Computed values

We ran r2SCAN-L on 1T-palladium diselenide (at 5 GPa) and found that its D(E) averaged from about 0.2 eV below to about 0.2 eV above EF is 0.410 states/eV per atom.
We ran DFT-r2SCAN on Co2C (Pnnm) (+2.4% uniaxial strain along [100], other dimensions held) and found that its D(E) averaged from about 0.2 eV below to about 0.2 eV above EF is 0.970 states/eV per atom, its elastic strain energy is 5.917 meV/atom and its σ_uniaxial (tensile > 0) is 8.509 GPa.
We ran rVV10 on Zr2AgAuZn2 (#187) and found that its D(E) averaged from about 0.2 eV below to about 0.2 eV above EF is 0.583 states/eV per atom.
We ran SCAN on ScInSe2 (#194) (on the lattice of ScInS2) and found that its D(E) averaged from about 0.2 eV below to about 0.2 eV above EF is 0.115 states/eV per atom.
We ran AM05 on Li2PtGa (#216) and found that its D(E) averaged from about 0.2 eV below to about 0.2 eV above EF is 0.335 states/eV per atom, its average electron speed at the Fermi level is 8.770 10⁵ m/s, its intraband plasma frequency ωp (isotropic average) is 7.433 eV and its directionally averaged resistivity–mean free path product is 8.529 10⁻¹⁶ Ω m².
When hcp cobalt (#194) (+2% uniaxial strain along [1-100], other dimensions held) is calculated with DFT-PBEsol, the D(E) averaged from about 0.2 eV below to about 0.2 eV above EF is 0.854 states/eV per atom, the spin polarization ratio near the Fermi energy is -62.32 %, the maximum site-projected spin moment is 1.647 μB, the elastic strain energy is 5.067 meV/atom and the σ_uniaxial (tensile > 0) is 7.643 GPa. In the lab, unstrained Co (P63/mmc) shows an ordered moment of 1.71 μB (powder, for Co).
When BaCuAs2 (R-3m) is calculated with r2SCAN+SOC, the D(E) averaged from about 0.2 eV below to about 0.2 eV above EF is 0.581 states/eV per atom.
When CrRh4 (#87) is calculated with AM05, the D(E) averaged from about 0.2 eV below to about 0.2 eV above EF is 1.149 states/eV per atom, the spin polarization ratio near the Fermi energy is 7.72 % and the maximum site-projected spin moment is 1.407 μB.